DFT results

PBE0@PBE predicts that zinc blende gallium phosphide has a theoretical energy gap of 2.90 eV. Measurements on GaP (F-43m) find a band gap of 2.26 eV (approximate).

revTPSS gives zinc blende mercury telluride a theoretical energy gap of 0.00 eV. As measured, it has a band gap of 0 eV (a semimetal, at an unstated temperature).

GGA-PBE gives ZnMgSe₂ [R3̄m, no. 166] a theoretical energy gap of 0.50 eV.

GGA-PBE predicts that CaZn2As2 [P-3m1] (at 2 GPa) has a theoretical energy gap of 0.54 eV.

PBE0@PBE gives zinc blende ZnSe a theoretical energy gap of 3.13 eV. In experiments on it, the band gap is 2.7 eV (p-type).

GGA-PBEsol gives PtS (platinum(II) sulfide) [P4₂/mmc, no. 131] (under an applied pressure of 5 GPa) a theoretical energy gap of 0.57 eV. Experiment gives PtS (tetragonal, B17, P42/mmc) at ambient pressure an optical gap of 0.8 eV (polycrystal).

PBE0 predicts that NaCl-type barium sulfide (+0.75% (111) biaxial strain) has a theoretical energy gap of 3.94 eV. In experiments on unstrained BaS (NaCl type, Fm-3m), the band gap is 3.81 eV (single crystal, 2 K, indirect, X conduction band to Γ valence band).

LDA+SOC predicts that cubic antiperovskite Sr₃NAs has a theoretical energy gap of 0.35 eV.

r2SCAN+rVV10 predicts that orthorhombic silicon disulfide (+1.2% (100) biaxial strain) has a theoretical energy gap of 2.96 eV.

HSE predicts that AlSc₂N₃ [P3̄m1, no. 164] has a theoretical energy gap of 1.43 eV.

GGA-PBE gives NaYSe2 [R-3m] a theoretical energy gap of 1.88 eV.

r²SCAN gives antiperovskite rubidium auride oxide [Pm3̄m, no. 221] a theoretical energy gap of 0.29 eV.

GGA-PBEsol predicts that Rb2NaInF6 [Fm-3m] has a theoretical energy gap of 5.48 eV.

GGA-PBE predicts that rutile ruthenium dioxide (under uniaxial strain of +1% in the [110] direction, other dimensions fixed) has a theoretical energy gap of 0.00 eV. Experiment gives unstrained RuO2 (P42/mnm) a band gap of 0 eV (a metal, no gap).

HSE06@PBE gives rock salt cesium chloride a theoretical energy gap of 6.27 eV. Measurements on CsCl (Pm-3m) find a band gap of 8.3 eV.

HSE06@PBE gives CaC2 [I4/mmm] (+2.4% biaxial strain in the (100) plane) a theoretical energy gap of 2.49 eV.